DFT results

GeZr3O8 (P-4m2)
functional: DFT (PBEsol)
directionally averaged hole effective mass (harmonic mean): 1.277 m₀

CsAg2SbTe4 (I-42m)
functional: PET-OMAD-S (machine-learned potential)
formation energy per atom: -0.1 eV per atom

NiAg (R-3m, rhombohedral)
functional: DFT (PBEsol)
formation energy per atom: 0.3 eV per atom

YSc2In3N6 (Cm, monoclinic), under biaxial strain of +1.2% in the (001) plane
functional: DFT (PBE)
volume: 13 Å^3/atom

Mg3Ge2O7 (Cmc21, orthorhombic)
functional: DFT (PBEsol)
formation energy per atom: -2.3 eV per atom

ordered CdSe0.875Te0.125 (C2/m, monoclinic)
functional: DFT (PBEsol)
electronic density of states near the Fermi level (within about 0.4 eV): 0.319 states/eV per atom

YAl3O6 (C2/m, monoclinic), under biaxial strain of -3.6% in the (001) plane
functional: PET-OMAD-S (machine-learned potential)
volume: 11 Å^3/atom

rutile SnO2 (P42/mnm), +1.5% biaxial strain in the (001) plane
functional: rigid-ion Morse (force field)
remark: without LO-TO splitting
ω_max(Γ): 823 cm-1
experiment: unstrained SnO2 (P42/mnm): highest zone-centre phonon = 781 cm⁻¹ (Raman)

SnSi5C4Ge2 (P3m1, trigonal), uniaxial [1-100] strain of -1.5%
functional: PET-OMat-S (machine-learned potential)
E_strained − E_unstrained: 1.534 meV/atom
applied uniaxial stress (σ > 0 for tension): -2.152 GPa

CoFe (Pm-3m, cubic)
functional: DFT (PBEsol)
remark: doubtful
total energy with respect to the P-6m2 structure: -107.0 meV/atom

HfSn2SSe5, 2D sheet, +1% uniaxial strain along the shortest lattice vector
functional: PET-OMat-S (machine-learned potential)
E_strained − E_unstrained: 0.717 meV/atom
in-plane uniaxial stress (+ tensile, − compressive): 0.541 N/m

ordered GaP0.5As0.5 (F-43m, cubic)
functional: DFT (PBEsol)
theoretical density: 4.772 g/cc
avg. NN distance r_NN: 2.383 Å
lattice parameter along the a axis: 11.10 Å